Comparing methods with experiment: Debye temperature

cubic CdTe. Calculations give 161.4 K with r²SCAN, 160.2 K with PBEsol and 164.9 K with LDA. Measurements give 160 K (cubic), 164 K (sphalerite, 0 K) and 161 K (calorimetric, low-temperature heat capacity).

NiAs-type CrSb. Calculations give 319 K with r²SCAN. Measurements give 318 K (single crystal, calorimetric, T^3 term of low-temperature specific heat).

CeRu3B2 (P6/mmm). Calculations give 475 K with r²SCAN. Experiment gives 251.9 K (calorimetric, T^3 term of low-temperature specific heat).

trirutile ZnSb2O6. Calculations give 554 K with r2SCAN, from the elastic constants and 565 K with r²SCAN. In the lab it is 539 K (tetragonal trirutile, ceramic, calorimetric, heat capacity).

C15 TaV2 (Fd-3m). Calculations give 138.1 K with HSE06, 246 K with r²SCAN and 266.8 K with LDA. Measurements give 295 K (polycrystal, from elastic constants, resonant ultrasound spectroscopy).

TaReSi (Ima2). Calculations give 393 K with r²SCAN. In the lab it is 338 K (orthorhombic TiFeSi type, ceramic, calorimetric, low-temperature specific heat).

chalcopyrite AgGaS2 (I-42d). Calculations give 266.1 K with LDA, 265 K with HSE06 and 251 K with r²SCAN. In the lab it is 255 K (T → 0 K).

bcc Nb. Calculations give 204 K with r²SCAN, 194 K with LDA and 239.6 K with PBEsol. In the lab it is 276 K (bcc, calorimetric).